Computed values

Q: What does PET-OMat-S (machine-learned potential) give for SrMgZn in P4/nmm?
A: The lowest zone-center optical phonon frequency (negative if imaginary) is 68.38 cm^-1.

Task: estimate the WC result for MgHf$_{3}$O$_{4}$ in Pm$\bar{3}$m.
Answer: DOS near E$_{F}$ (about ±0.2 eV) 0.532 states/eV per atom

Task: estimate the HSE result for TiPt$_{3}$ in I4/mmm.
Answer: V/N 15.0 Å³/atom
As measured, TiPt3 (P-3m1) has a volume of 14.61 Å³/atom (diffraction).

Q: What does GGA-PBEsol give for Nb$_{3}$Au$_{2}$ in I4/mmm (+1.5% axial strain in the [100] direction)?
A: The DOS near E$_{F}$ (about ±0.2 eV) is 0.672 states/eV per atom, the strain energy E$_{s}$ is 1.654 meV/atom and the σ (uniaxial, tension positive) is 1.911 GPa.

Task: estimate the r²SCAN result for TlSe-type In$_{0.5}$Ga$_{0.5}$Te (+1% biaxial strain parallel to (110)).
Answer: V/N 31.3 Å³/atom

Task: estimate the PET-MAD-S 1.6 (machine-learned potential) result for Li$_{2}$ZnSiSe$_{4}$ in I$\bar{4}$ (with the lattice vectors of Li$_{2}$CdSiSe$_{4}$).
Answer: lowest zone-center optical phonon frequency (negative if imaginary) 68.70 cm^-1

Task: estimate the r²SCAN result for SnHg$_{2}$ZnS$_{4}$ in I$\bar{4}$2m.
Answer: effective mass of electrons 0.44 m_0

Q: What does GGA-PBEsol give for KLi2BN2 in I4/mmm?
A: The V/N is 11.5 Å³/atom.

Q: What does HSE give for La2CuNi2 in Immm?
A: The calculated electronic band gap is 0.00 eV.

Q: What does r²SCAN+D4 give for CaHN in Pnma (remark: without LO-TO splitting)?
A: The maximum zone-center phonon frequency (no LO-TO splitting) is 3358 cm^-1.

Q: What does PET-MAD-S 1.6 (machine-learned potential) give for Pt$_{2}$CuLi in Fm$\bar{3}$m (remark: without LO-TO splitting)?
A: The maximum zone-center phonon frequency (no LO-TO splitting) is 442 cm^-1.

Q: What does PET-OMat-S (machine-learned potential) give for HfZr$_{2}$MoN$_{4}$ in I4/mmm?
A: The VRH shear modulus G is 98.16 GPa, the Young's modulus (Voigt–Reuss–Hill average) is 260.9 GPa, the c$_{11}$ is 499.1 GPa, the c$_{12}$ is 132.9 GPa, the c$_{13}$ is 114.7 GPa and the c$_{33}$ is 569.9 GPa.

Task: estimate the GGA-PBEsol result for AlSb in F$\bar{4}$3m (at a pressure of 2 GPa) (remark: without LO-TO splitting).
Answer: maximum zone-center phonon frequency (no LO-TO splitting) 324 cm^-1
In experiments on AlSb (F-43m) at ambient pressure, the highest zone-centre phonon is 319 cm⁻¹ (infrared reststrahlen reflectivity).

Task: estimate the DFT-LDA result for LiYAuTl in F$\bar{4}$3m.
Answer: VRH shear modulus G 43.09 GPa, Young's modulus (Voigt–Reuss–Hill average) 111.5 GPa, c$_{11}$ 121.1 GPa, c$_{12}$ 74.40 GPa and c$_{44}$ 64.92 GPa

Task: estimate the GGA-PBEsol result for Y3Au2Ga in P4/mmm.
Answer: unit cell dimension a 3.535 Å, lattice constant c 10.69 Å, D$_{calc}$ 9.077 g cm⁻³ and nearest-neighbor distance averaged over all atoms 3.057 Å

Q: What does r²SCAN give for ordered Cu$_{2}$Al$_{0.5}$Ga$_{0.5}$S$_{3}$ in Cm (+2.4% biaxial strain parallel to (001))?
A: The V/N is 18.7 Å³/atom.

Task: estimate the GGA-PBEsol result for LiScAlBiO$_{6}$ in R3.
Answer: E$_{form}$ -2.24 eV atom⁻¹

Q: What does r²SCAN give for MoPt$_{2}$ in Immm (+0.8% biaxial strain parallel to (100))?
A: The DOS near E$_{F}$ (about ±0.2 eV) is 0.608 states/eV per atom, the mean carrier speed at the Fermi energy is 5.331 10⁵ m/s, the strain energy E$_{s}$ is 3.351 meV/atom and the mean in-plane normal stress in the tension-positive convention is 4.407 GPa.

Task: estimate the r²SCAN result for L12 VPd$_{3}$ (+1.6% biaxial strain parallel to (111)) (remark: not the ground state).
Answer: calculated electronic band gap 0.00 eV

Task: estimate the MACE-MPA-0 (machine-learned potential) result for BaCdLa$_{2}$O$_{5}$ in Immm.
Answer: lowest zone-center optical phonon frequency (negative if imaginary) -146.1 cm^-1

Task: estimate the GGA-PBEsol result for Al$_{5}$Y in P4/mmm.
Answer: V/N 18.8 Å³/atom

Task: estimate the GGA-PBEsol result for AgLiCdO$_{2}$ in P3m1.
Answer: V/N 12.8 Å³/atom

Task: estimate the PET-MAD-S 1.6 (machine-learned potential) result for SrCaPt$_{2}$Mg in Imm2.
Answer: V/N 23.4 Å³/atom

Q: What does HSE give for Ga$_{3}$BAsBi$_{3}$ in Cm?
A: The V/N is 26.3 Å³/atom.